Calculated properties

r²SCAN+U+rVV10 gives Ni(BF4)F (P4/n) an E_form of -2.71 eV per atom.
r2SCAN meta-GGA gives Al24GeO48Si5 (#10) a theoretical energy gap of 5.30 eV.
r2SCAN meta-GGA predicts that FeZn (#129) has a largest atomic magnetic moment of 2.75 Bohr magnetons, a magnetisation μ0M of 0.00 T, a magnitude of the spin polarisation of the Fermi-level density of states of 0.00 % and an energy by which FM order is favored over the best competing order of -55 meV per magnetic atom.
G₀W₀@r²SCAN gives Cs2LiMgAsSe (C2/m) a theoretical G₀W₀ gap of 2.83 eV.
r²SCAN+rVV10 gives CdCl4Li2 (#227) an interband spacing to the next-higher band at the electron band edge of 0.59 eV, a closest approach in energy of the top valence band to the next lower band around the VBM of 0.00 eV, a hole effective mass in the lightest direction of 2.02 m₀, a mh* along the heaviest direction of 2.02 m₀, an abs(Ev↑ − Ev↓) of 0.00 eV and a splitting between the top two valence bands at the VBM of 0.07 eV.
a fit to the RPA's screening (on r²SCAN's bands) gives Ag3SbSe2S2 (C2) a range-separation parameter μ of 1.23 Å⁻¹.
r2SCAN meta-GGA predicts that Pt2B (Pnnm) has an E_form of -0.28 eV per atom.
the study of adsorption in the RPA (on RPBE's orbitals and structures) predicts that the (011) surface of MnP-type PtGe (Pnma) (sites: 2) has a RPA energy of atop CO relative to its most stable non-atop site of -0.58 eV.
r2SCAN meta-GGA gives a (10-11) slab of Be2Na3P3Zn (#189) a surface energy γ of 0.69 J m⁻².
r2SCAN meta-GGA predicts that ScNbSi (P4/nmm) (remark: the magnetic order is undecided) has a total magnetic moment per atom of 0.20 μ_B/atom.
r2SCAN meta-GGA gives Li8Nb7O24Ta (#146) a modulus of elasticity in shear of 70 GPa and an E-modulus of 176 GPa.
HSE06 hybrid DFT predicts that BiGaO6Sr2 (#14) has a cell volume per atom of 12.9 Å³/atom.
PET-MAD, on structures that it relaxed and DFT didn't gives a (010) slab of HgPtTe36Zn34 (#8) (remark: on the HgZn4PtTe6 side of (010), next to Pt) a machine-learned force field (MLFF) energy of side-by-side H2 dissociation products at MLFF-optimized geometries of -0.20 eV.
B3LYP predicts that Bi2Si2O7 (C2/m) has a total magnetic moment per atom of 0.00 μ_B/atom.
r2SCAN meta-GGA gives alumina (#162) a total magnetic moment per atom of 0.00 μ_B/atom.
r2SCAN meta-GGA gives Pd3Au3Zn2Al4 (P1) an E_form of -0.56 eV per atom.
r2SCAN meta-GGA gives Ni3Sc (#92) (elements: metals) a minimum site-exchange energy of two unlike atoms of 0.11 eV.
r2SCAN meta-GGA predicts that N32Si21Sr7 (#6) has an E_form of -1.34 eV per atom.
Experiment gives Ba2MgMoO6 (Fm-3m) a band gap of 2.7 eV (powder, diffuse reflectance). HSE06 hybrid DFT gives Ba2MgMoO6 (Fm-3m) a theoretical energy gap of 3.46 eV.
HSE06 hybrid DFT predicts that As2Ca4Te3Zn2 (#164) has a cell volume per atom of 27.0 Å³/atom.
r²SCANh predicts that O32Sn11TeTi4 (#69) has a total magnetic moment per atom of 0.00 μ_B/atom.
r2SCAN meta-GGA gives BiO4Ti2 (#9) a ρ_calc of 5.63 g/cm³, an E_compound − E_competing phases of 78 meV atom⁻¹, a cohesive energy Ec of 6.06 eV per atom and a DOS at EF of 0.19 per eV per atom.
r2SCAN meta-GGA predicts that Ca6Ge11La6Ni (#11) has a modulus of elasticity in shear of 33 GPa and an E-modulus of 82 GPa.
In experiments on Co2F2O3Se (Pnma), the volume is 12.16 Å³/atom (293 K, diffraction). r²SCAN+U gives Co2F2O3Se (#62) a cell volume per atom of 12.2 Å³/atom.
HSE06 hybrid DFT gives As12Sn3Sr14 (#146) a theoretical energy gap of 1.48 eV.
r2SCAN meta-GGA predicts that a (211) slab of C2NTi6 (#136) has a surface energy γ of 2.75 J m⁻².
r²SCAN+rVV10 predicts that CdMg2Se2Te (#44) has an E_form of -1.09 eV per atom.
As measured, AgBiS2 (phase not stated) has a formation enthalpy of -118.6 kJ/mol (298 K, EMF). r2SCAN meta-GGA gives silver bismuth sulfide (#186) an E_form of -0.31 eV per atom.
r2SCAN meta-GGA predicts that a (001) slab of AgNaO6Ta2 (#12) has a surface energy γ of 0.71 J m⁻².
r2SCAN meta-GGA gives Ba2BiO6Sc (#225) a B0 of 138 GPa.
HSE06 hybrid DFT predicts that HgMo2Te4 (#164) has a theoretical energy gap of 1.45 eV.
PBE0 predicts that Ba3Na5O6Rb (#11) has an E_form of -1.71 eV per atom.